First-principles data

## potassium metaborate in R-3c
r2SCANh results
enthalpy of formation: -2.48 eV atom⁻¹
experimental value: formation enthalpy -994.96 kJ/mol (298 K)

## CaPtO3 in Cmcm
B3LYP results
enthalpy of formation: -1.76 eV atom⁻¹

## C15 Rh2Sm
PET-OMat (a learned potential that was trained on PBE), at its own relaxed structure and not DFT's results
enthalpy of formation: -0.69 eV atom⁻¹
experimental value: formation enthalpy -197 kJ/mol (by direct synthesis calorimetry)

## LiBO2 in P21/c
vdW-DF-cx results
enthalpy of formation: -2.43 eV atom⁻¹
experimental value: formation enthalpy -1032.2 kJ/mol (298.15 K)